{"formula": "hexagonal diamond elemental silicon", "case": "(0001) slab, slab thickness 6.3 Å, H-passivated", "xc": "PBEsol", "electron affinity [eV]": 3.63}
{"formula": "sodium lanthanum oxide (NaLaO2)", "case": "film with its surfaces parallel to the (110) planes, film thickness ~8 Å", "xc": "HSE06@PBE", "electron affinity [eV]": 1.44}
{"formula": "ordered PtSe0.25S1.75", "case": "2D sheet", "xc": "PBE", "remark": "doubtful", "electron affinity [eV]": 4.71}
{"formula": "B2NP", "sg": "R3m", "case": "(11-20) slab, 8.7 Å thick film", "xc": "rVV10", "electron affinity [eV]": 4.65}
{"formula": "ordered Ga0.5Al0.5P", "sg": "P3m1", "case": "(11-20) slab, 3.9 Å thick film", "xc": "PBEsol", "electron affinity [eV]": 3.71}
{"formula": "ordered GaAs0.4Sb0.6", "sg": "R3m", "case": "(11-20) slab, 6.3 Å thick film", "xc": "PBEsol", "electron affinity [eV]": 4.73}
{"formula": "B1 zinc monoxide", "case": "(001) slab, 10.7 Å thick film", "xc": "HSE06@PBE", "electron affinity [eV]": 3.97, "experimental value": "ZnO (wurtzite, P63mc): electron affinity = 4.35 eV"}
{"formula": "Bi4Sb2S9", "case": "sheet", "xc": "LAK", "electron affinity [eV]": 4.87}
{"formula": "ordered Cd0.5Zn0.5Se", "sg": "R3m", "case": "(11-20) slab, 16.8 Å thick film", "xc": "HSE06@PBE", "electron affinity [eV]": 4.30}
{"formula": "ordered W0.5Mo0.5Te2", "sg": "Pmmn", "case": "2D sheet, layer count 2", "xc": "PBE", "electron affinity [eV]": 3.07}
{"formula": "Hf2ZrS6", "sg": "P-31m", "case": "2D sheet, number of layers: 1", "xc": "LDA", "electron affinity [eV]": 5.50}
{"formula": "Sc2InN3", "sg": "C2/m", "case": "(100) slab, 6.8 Å thick film", "xc": "PBEsol", "electron affinity [eV]": 3.43}
{"formula": "hafnium(IV) sulfide (HfS2)", "case": "2D sheet", "xc": "PBEsol", "electron affinity [eV]": 5.21}
{"formula": "theophrastite (H2NiO2)", "case": "2D sheet, layer count 3", "xc": "PW91", "electron affinity [eV]": 1.40}
{"formula": "BeCl2", "sg": "P-3m1", "case": "sheet, 2 layers", "xc": "LDA", "electron affinity [eV]": 1.68}
{"formula": "orthorhombic tin(II) selenide", "sg": "Pnma", "case": "2D sheet, layer count 2", "xc": "r²SCAN", "electron affinity [eV]": 3.46, "experimental value": "SnSe (orthorhombic (GeS-type, Pnma)): electron affinity = 4.03 eV ((100) face, photoemission plus optical absorption)"}